Simulation summary

Formula	Space group	System	Theory	Mean atomic volume [Å³ per atom]	lab value
hexagonal NaNbS<sub>2</sub>	P-6m2	-	LDA	17	NaNbS2 (P63/mmc): volume = 17.81 Å³/atom (diffraction)
orthorhombic CuRh<sub>3</sub>Sc<sub>2</sub>Si<sub>4</sub>	C222	-	HSE06	15	-
tetragonal Al<sub>2</sub>Pt<sub>4</sub>ScTi	P4/mmm	-	PBEsol	15	-
rhombohedral In<sub>7</sub>N<sub>3</sub>Sb<sub>4</sub>	R3	pressurized to 6 GPa	HSE06	23	-
trigonal Al<sub>4</sub>N<sub>3</sub>P	P3m1	pressurized to 12 GPa	PBEsol	12	-
monoclinic Ag<sub>2</sub>CdGeSeTe<sub>3</sub>	Cm	+2% uniaxial deformation along [100]	MACE-MPA-0 (machine-learned potential)	32	-
Ag2CuAl	P4mm	-	LDA	14	-
monoclinic AlInS<sub>2</sub>Se<sub>2</sub>Zn	C2	-	HSE06	25	-
TiCo2Pt	P4/mmm	-2.25% biaxial strain in the (001) plane	SevenNet-l3i5 (machine-learned potential)	13	-
CdMg2Zn2S2Te3	Cm	-	SOGGA	27	-
cubic BRu<sub>3</sub>Ti	Pm-3m	-	SevenNet-0 (machine-learned potential)	13	-
hexagonal BaNiZn	P-6m2	-	PBEsol	24	-
cubic NiSbY	F-43m	-2.4% isotropic strain within the (001) plane	PET-MAD-S 1.6+D3(BJ) (machine-learned potential)	20	unstrained NiSbY (F-43m): volume = 20.96 Å³/atom (diffraction)
Li2AgIrCl6	P-3m1	-	PBEsol	28	-
tetragonal CdRh<sub>10</sub>Zn	I4/mmm	-	PET-OMat-S (machine-learned potential)	15	-
rhombohedral BiMgO<sub>3</sub>	R-3	-	LDA	13	-
tetragonal CSi<sub>5</sub>	I-4m2	+0.75% isotropic strain within the (001) plane	PET-OMAD-S (machine-learned potential)	16	-
monoclinic PbRh<sub>10</sub>Sn	C2/m	-	HSE06	15	-
B20 NiSi	P2<sub>1</sub>3	-	MS1	11	NiSi (Pnma): volume = 12.10 Å³/atom (diffraction)
Al4GeSb2Te	I-42m	-	r2SCAN	28	-
rhombohedral CGe<sub>3</sub>Sn<sub>6</sub>	R3m	-	HSEsol	27	-
tetragonal AgInSn	I4mm	-	BEEF-vdW	25	-
orthorhombic Al<sub>2</sub>NiSc	Cmcm	-	r2SCAN	16	-
tetragonal AgBS<sub>2</sub>	I-42d	-	LAK	17	-